Computed values

Crystal & Space group & experimental value & Functional & Result \\
\hline
AcTaO4 & P2_1/c & - & DFT-r2SCAN & ΔH_f -3.52 eV per atom \\
LiRe2 & P6_3/mmc & - & DFT-PBEsol & ρ_ph(300 K) along the most conductive axis 17.26 uOhm cm; electrical resistivity anisotropy ratio (max/min) 2.57; line resistivity at 8 nm linewidth and 300 K (square cross-section) 26.4 uOhm cm \\
MoO3 & R3c & MoO3 (orthorhombic alpha-MoO3, Pnma): band gap = 3.2 eV & DFT-r2SCAN & theoretical E_g 2.76 eV \\
YbRh2Si2 & I4/mmm & - & phonons alone in PBEsol, at 300 K & electronic mean free path ℓ at room temperature 16.3 nm \\
HgIBr & I2_12_12_1 & - & r2SCAN+rVV10 & average volume per atom 36.6 Å3/atom \\
Li3CrF4 & P4/mmm & - & r2SCAN+U & average volume per atom 11.6 Å3/atom \\
Zr14CoNi2Cu17 & P1 & - & r2SCAN, from the Fermi surface & mean plasma energy ħω_p 1.28 eV \\
AlNbO3 & P-6m2 & - & QSGW & theoretical E_g 2.58 eV \\